DFT results

Au1 In1 Te2 (R3m) by LAK (remark: doubtful: it includes the strain energy of another functional's geometry) => ΔEf -0.35 eV per atom
Ag3 K1 Se4 Zr1 (P-43m), +0.8% uniaxial strain along [110] by HSE => volume 30.9 A^3/atom
Ir2 La1 Zr2 (I4/mmm) by r²SCAN => ΔEf -0.86 eV per atom
Ti3 W2 (R-3m) by HISS (remark: without LO-TO splitting) => maximum zone-center phonon frequency (no LO-TO splitting) 268 1/cm
Mo1 O8 Ti1 Y2 (I-4) by HSE => computed band gap Eg 3.96 eV
Co4Cu5 (I4/mmm) by GGA-PBEsol => crystallographic density Dx 9.365 g/cm³, avg. NN distance rNN 2.468 Å, lattice parameter along the a axis 7.435 Å, cell length c 3.550 Å, avg. NN distance at the Cu site (12 neighbors) 2.491 Å
C1 N4 Si2 (Aea2) by r2SCAN+rVV10 => volume 13.1 A^3/atom
Ir1 Nb1 Ta1 Ti1 (F-43m) by r²SCAN => total EPC strength λ 0.387, 300 K electron mean free path 6.199 nm
rock-salt CrN by PBEsol+SOC => net spin moment 1.23 μB/atom
As4 Ba3 P2 Sr3 (P-62m) by PET-OMAD-S (machine-learned potential) => volume 31.5 A^3/atom
SrRuTeO6 (P312) by TPSSh => computed band gap Eg 1.18 eV
F4 Ge1 Mg1 (Amm2) by HSE => computed band gap Eg 5.10 eV
As1 Zn1 (Pbca), -1.6% uniaxial strain along [010] by r²SCAN => lattice parameter along the a axis 5.706 Å, unit-cell parameter b 7.125 Å, cell length c 7.585 Å, crystallographic density Dx 6.044 g/cm³, avg. NN distance rNN 2.438 Å, minimum first-shell coordination distance d_min of As 2.424 Å; vs measured: As1 Zn1 (Pbca): a = 5.661, b = 7.277, c = 7.56 Å (100 K, diffraction, on the paper's own axes)
L10 VIr by LDA => density of electronic states g(E) within roughly 0.2 eV on either side of the Fermi level 1.103 states/eV per atom, ⟨vF⟩ 4.414 10⁵ m/s
hafnon (HfSiO4), +2% biaxial strain in the (001) plane by GGA-PBEsol => volume 11.1 A^3/atom; vs measured: unstrained HfSiO4 (I41/amd): volume 10.73 Å³/atom (diffraction)
Cu1 Mo6 Ru1 (Pm-3) by HISS => computed band gap Eg 0.00 eV
SrOs2O6 (P-31m) by r²SCAN => crystallographic density Dx 7.493 g/cm³, avg. NN distance rNN 2.012 Å, lattice parameter along the a axis 5.305 Å, cell length c 5.129 Å, average distance between Os and its 6 nearest neighbours 1.946 Å
O3 Si1 Sn1 (R-3) by LDA (remark: doubtful: it includes the strain energy of another functional's geometry) => ΔEf -2.46 eV per atom
Ge1 In1 O3 (P-31m) by LDA => volume 14.2 A^3/atom
Ag5 Li1 O8 Sb2 (P-4) by HSE => volume 15.2 A^3/atom
Nb2MoRu (P4/mmm) by PET-OMAD-S (machine-learned potential) (remark: without LO-TO splitting) => maximum zone-center phonon frequency (no LO-TO splitting) 239 1/cm
Pd4 Sn1 (P2/m) by HISS (remark: doubtful: it relaxed to a cell whose proportions differ from the given one's by over 8%) => computed band gap Eg 0.00 eV
Ag1 In2 Sb1 (Cm) by PET-OMAD-S (machine-learned potential) (remark: without LO-TO splitting) => maximum zone-center phonon frequency (no LO-TO splitting) 136 1/cm
F8 K1 Rb1 Sb2 (C2) by BEEF-vdW => average electron effective mass 1.62 m₀
Al1 As1 O6 Sr2 (Fm-3m), +1% uniaxial strain along [111] by GGA-PBEsol (remark: doubtful) => mean electronic dielectric constant ε∞ 4.213, isotropically averaged refractive index n(λ → ∞) 2.053, double refraction (ne − no) 0.002
Al3 As1 In3 P5 (P3m1) by GGA-PBEsol => transverse elastic wave velocity in the polycrystal 3.029 km s⁻¹, θD from elastic constants 352.6 K
Al6 Co4 Nb1 Ta1 (I4/mmm), +1% biaxial strain in the (100) plane by GGA-PBEsol => lowest ω_opt(Γ) (< 0 if imaginary) 111.0 1/cm
Cl2 Hg3 Te2 (I2_13) by r²SCAN => lattice parameter along the a axis 9.458 Å, crystallographic density Dx 7.284 g/cm³, avg. NN distance rNN 2.788 Å; vs measured: a = 9.33 Å, density 7.12 g/cm³ (powder)
Ag2 Ca4 Ir3 Rh1 (Cm) by MACE-MPA-0 (machine-learned potential) => ΔEf -0.30 eV per atom
Cl6 K2 S1 (Fm-3m) by PET-MAD-S 1.6 (machine-learned potential) => Hill shear modulus 10.84 GPa, isotropic Young's modulus in the Voigt–Reuss–Hill (VRH) scheme 26.91 GPa, C11 27.43 GPa, C12 12.30 GPa, C44 13.79 GPa, VRH Poisson's ratio 0.241
Cd1 Sb4 Te1 Tl4 (R3m) by GGA-PBEsol => ΔEf 0.08 eV per atom
Ca3 O4 Zn1 (Cmmm), -2.4% uniaxial strain along [001] by r²SCAN => lowest ω_opt(Γ) (< 0 if imaginary) -73.23 1/cm, mean electronic dielectric constant ε∞ 3.859, isotropically averaged refractive index n(λ → ∞) 1.964